Zn4SiGeO8 [F-43m] was studied in r2SCAN meta-GGA, where its electron effective mass equals 0.29 electron masses.

Ba3SiO5 [P-43m] was studied in AM05 (remark: doubtful), where its hole mass (harmonic mean over directions) equals 0.946 m_e.

Within rVV10, Ti4SnGeAs2Te4 [I-42m] (at 3 GPa) is found to have a volume of 20.7 Å³ per atom.

Ca6Te2S3Se [C2] was studied in DFT (PBEsol) (remark: without LO-TO splitting), where its highest zone-center phonon equals 259 cm⁻¹.

Within PET-OMAD-S (machine-learned potential), Cd2SiGeP4 [I-4] is found to have a volume of 21.5 Å³ per atom.

Within r2SCAN meta-GGA, MgHf2Au3 [P4/mmm] (external pressure of 7.5 GPa) (remark: without LO-TO splitting) is found to have a highest zone-center phonon of 267 cm⁻¹.

BaZn [Pm-3m] was studied in HSE06 hybrid DFT, where its volume equals 35.0 Å³ per atom.

Within rSCAN, TaW2N3 [R32] (remark: doubtful: it includes the strain energy of another functional's geometry) is found to have a formation energy of -0.61 eV per atom.

Mg2Hf2AsP3 [Pm] (external pressure of 3 GPa) was studied in DFT (PBEsol), where its volume equals 18.1 Å³ per atom.

Within GLLB-SC, CoIr3Sb4Te4 [R3] ((0001) in-plane biaxial strain of -1.2%) is found to have a calculated smallest direct gap of 1.015 eV.

Within DFT-LDA, Ga2In5P7 [Imm2] (remark: doubtful: it includes the strain energy of another functional's geometry) is found to have a formation energy of -0.26 eV per atom.

Within r2SCAN meta-GGA, calcium titanium oxide [R3c] is found to have a volume of 11.3 Å³ per atom. Measurements on CaTiO3 (Pnma) find a volume of 11.18 Å³/atom (diffraction).

W2AlC [P63/mmc] was studied in r2SCAN meta-GGA, where its phonon-limited resistivity at 300 K equals 34.3 μΩ cm.

CdI2-type tin(IV) selenide ((0001) in-plane biaxial strain of +3%) was studied in DFT-LDA, where its calculated band gap equals 0.16 eV. As measured, unstrained SnSe2 (P-3m1) has a band gap of 1.2 eV (300 K, optical absorption).

Within HSEsol+SOC, AgSb3 [P4/mmm] (on the lattice of AgIn3) is found to have a calculated band gap of 0.00 eV.

Within r2SCAN meta-GGA, hexagonal barium fluoride is found to have a formation energy of -4.12 eV per atom. Measurements on BaF2 (Fm-3m) find a formation enthalpy of -1207.1 kJ/mol (298 K).